DFT results

| crystal | space group | system | theory | cell volume per atom [Å³ per atom] | observed |
|---|---|---|---|---|---|
| low-temperature orthorhombic La2NiO4 | - | at p = 2.5 GPa | GGA-PBEsol | 12.7 | La2NiO4 (Cmce) at ambient pressure: volume = 13.39 Å³/atom (diffraction) |
| V4AlB5 | Amm2 | at 1.5 GPa | r²SCAN | 9.4 | - |
| cubic CdVF6 | Fm-3m, No. 225 | FM ordering | WC | 16.6 | - |
| monoclinic Ti2PdNiSi4 | Pm, No. 6 | - | HSE | 13.5 | - |
| orthorhombic SnSi2O6 | C222, No. 21 | - | GGA-PBEsol | 16.3 | - |
| trigonal AlB2NSb2 | P3m1, No. 156 | - | HSE | 15.7 | - |
| trigonal Zr2CuAsP | P3m1, No. 156 | at p = 7.5 GPa | PET-OMAD-S (machine-learned potential) | 16.0 | - |
| trigonal PbZn5Se2Te4 | P3m1, No. 156 | - | GGA-PBEsol | 28.2 | - |
| MgBeZn2Te4 | P3m1 | - | PET-MAD-S 1.6 (machine-learned potential) | 28.3 | - |
| tetragonal Hf3V2C3N2 | I4/mmm, No. 139 | - | r²SCAN | 10.9 | - |
| tetragonal SrAuZn2Ga | I4mm, No. 107 | - | GGA-PBEsol | 20.3 | - |
| monoclinic C5H4O3 | P21/c, No. 14 | at p = 2 GPa | r2SCAN+D3(BJ) | 8.6 | C5H4O3 (P21/c) at ambient pressure: volume = 10.32 Å³/atom (293 K, diffraction) |